(112̄0) intermetallic Co₂Pd surface (P3̄m1), 3.9 Å film / DFT (r2SCAN) (remark: doubtful: it includes the strain energy of another functional's geometry) / surface formation energy 1.99 J/m2
SnGeSb4Te8 (Cm), sheet, 1 layer / PET-OMat-S+D3(BJ) (machine-learned potential) / energy of cleavage 0.48 J/m2
tungsten oxide (WO₃) (P4̄2₁m), neutral vacancy on the W sublattice (V_W), 32-atom cell / DFT (LDA) / mean outward displacement of first-shell atoms from the defect site -0.352 Å / greatest distance moved by any host atom 2.333 Å
indium aluminum antimonide (In₂Al₃Sb₅) (R3m) / MACE-MPA-0 (machine-learned potential) / V/N 32.2 Å³/atom
HfZr₂CN₂ (P3m1) / DFT (LDA) / DOS near E_F (about ±0.4 eV) 0.287 states/eV per atom
La2Si2O7 (P21/m), Cl substituting for O (site 4 of 5), 1 in 28 / DFT (r2SCAN) / total magnetic moment per cell 1 μB / maximum atom-resolved spin moment 0.116 μB
Bi5Sb3Te3Se3 (Cm) / DFT-PBE / V/N 33.1 Å³/atom
HfTiSSe₃ (P3m1), neutral Ti self-interstitial (Tiᵢ), 24-atom cell / vdW-DF-cx (remark: doubtful) / DOS near E_F (about ±0.4 eV) 0.439 states/eV per atom
CaAl2Ge2 (P-3m1) / DFT-PBE / lattice parameter a 4.207 Å / unit-cell parameter c 7.152 Å / density ρ 3.625 g/cm3 / average distance from each atom to its closest neighbor 2.658 Å / smallest interatomic separation 2.559 Å [experiment: a = 4.176, c = 7.177 Å (293 K, diffraction)]
Cs₄Si₂AsP₃ (Cm) / DFT-PBEsol / density ρ 3.826 g/cm3 / average distance from each atom to its closest neighbor 2.772 Å / lattice parameter a 15.85 Å / length of lattice vector b 6.221 Å / unit-cell parameter c 7.441 Å / angle between the a and c axes of the conventional cell 116.6 deg
SbPbAsO6 (P312), (11-20) surface, 10.4 Å film / DFT-PBEsol (remark: doubtful: it includes the strain energy of another functional's geometry) / surface formation energy 0.88 J/m2
(100) rutile SnO₂ surface, 9.5 Å film / DFT-PBEsol / calculated smallest valence-to-conduction band gap at the same k-point 1.654 eV [experiment: SnO2 (P42/mnm): band gap = 3.7 eV (n-type)]
AgPd3Zn4 (R-3m) / DFT-PBE (remark: doubtful: it includes the strain energy of another functional's geometry) / formation energy -0.31 eV per atom
HfZrS2Se2 (C2) / DFT-PBEsol / formation energy -1.07 eV per atom
SiO₂ (Pna2₁) / hybrid DFT (HSE06) / calculated smallest valence-to-conduction band gap at the same k-point 7.397 eV [experiment: SiO2 (P42/mnm): optical gap = 8.75 eV (single crystal, 290 K, optical absorption threshold)]
bismuth tantalum selenide (BiTaSe₄) (Cm) / DFT-PBE (remark: doubtful: it includes the strain energy of another functional's geometry) / formation energy -0.41 eV per atom